Calculated properties

Q: What does CHGNet 0.3.0+D3(BJ) (machine-learned potential) give for Cd₂SeSO₈ (space group Amm2) (biaxially strained by -0.8% in the (001) plane)?
A: The average volume per atom is 13.7 Å^3/atom.

Q: What does GFN1-xTB (tight binding) give for Al2PAs (space group Cm)?
A: The average volume per atom is 21.4 Å^3/atom.

Q: What does PBE+U give for Bi₃Mn₂Sb₃O₁₄ (space group R3̄m)?
A: The average volume per atom is 13.5 Å^3/atom.

Q: What does LDA give for 1T-hafnium diselenide (pressure: 3 GPa)?
A: The average volume per atom is 21.9 Å^3/atom.

Q: What does r²SCAN give for Hg₂CdSeTe₂ (space group P3m1)?
A: The average volume per atom is 33.5 Å^3/atom.

Q: What does PBEsol give for Co4GeSi3 (space group R3) (+0.5% uniaxial strain along [0001])?
A: The average volume per atom is 11.0 Å^3/atom.

Task: estimate the LDA result for ordered AlTe₀.₂₅Se₀.₂₅S₀.₅ (space group P3m1).
Answer: average volume per atom 23.6 Å^3/atom

Task: estimate the PET-OMAD-S (machine-learned potential) result for SiMoO₅ (space group Amm2).
Answer: average volume per atom 11.3 Å^3/atom

Task: estimate the PET-MAD-S 1.6 (machine-learned potential) result for ordered Hg₀.₈Zn₀.₂Se (space group R3m).
Answer: average volume per atom 28.3 Å^3/atom

Task: estimate the Stillinger-Weber (force field) result for ordered CdS₀.₅Se₀.₅ (space group Cm) (ordered Cm structure with 50% unlike-atom pairs).
Answer: average volume per atom 26.2 Å^3/atom

Q: What does PBE give for CsCl-type RuSc (biaxially strained by +1% in the (111) plane)?
A: The average volume per atom is 16.7 Å^3/atom.
Experiment gives unstrained RuSc (Pm-3m) a volume of 16.43 Å³/atom (diffraction).

Q: What does PBEsol give for ScKO₂ (space group R3̄m) (+3% uniaxial deformation along [11̄00])?
A: The average volume per atom is 13.7 Å^3/atom.